Calculated properties

Zn₂AuMgSe₄ (space group I4̄2m) / DFT (PBEsol) / mean atomic volume 23.8 Å^3/atom
Li2SOH2 (space group Pmn21) / DFT (r2SCAN) / mean atomic volume 11.0 Å^3/atom
silicon(IV) sulfide (SiS₂) (space group P6₃22) / SevenNet-l3i5 (machine-learned potential) / mean atomic volume 28.7 Å^3/atom; vs experiment: SiS2 (I-42d): volume = 21.34 Å³/atom (diffraction)
Ge2Bi2S5 (space group P-3m1) / r2SCAN+rVV10 / mean atomic volume 23.2 Å^3/atom
SiTe (space group Cmc21) / DFT (LDA) / mean atomic volume 26.4 Å^3/atom
Cs3H2F (space group Fmmm) / vdW-DF2 / mean atomic volume 31.5 Å^3/atom
ordered SnSSe₀.₅Te₀.₅ (space group P3m1) / r2SCAN+rVV10 / mean atomic volume 26.1 Å^3/atom
TaNiAl (space group P-6m2) / DFT (r2SCAN) / mean atomic volume 14.3 Å^3/atom
V3Ru (space group Immm) / hybrid DFT (HSE06) / mean atomic volume 12.9 Å^3/atom
WNi3 (space group I4/mmm) / PET-OMat-S (machine-learned potential) / mean atomic volume 11.9 Å^3/atom
YLaO₂BrI (space group Imm2) / vdW-DF-cx / mean atomic volume 22.4 Å^3/atom
PbCs₂Cl₂Br₂ (space group I4/mmm) / mBEEF / mean atomic volume 42.4 Å^3/atom
hexagonal Pd2Ge (space group P-62m) / DFT (PBEsol) / mean atomic volume 14.7 Å^3/atom
AlGa₆YN₈ (space group P4̄2m) / r2SCAN+SOC / mean atomic volume 12.0 Å^3/atom
InCuLaSr (space group F4̄3m) / DFT (PBEsol) / mean atomic volume 27.7 Å^3/atom
ordered Sr₀.₂₅Ca₀.₇₅Se₂ (space group P2) / DFT (r2SCAN) / mean atomic volume 26.8 Å^3/atom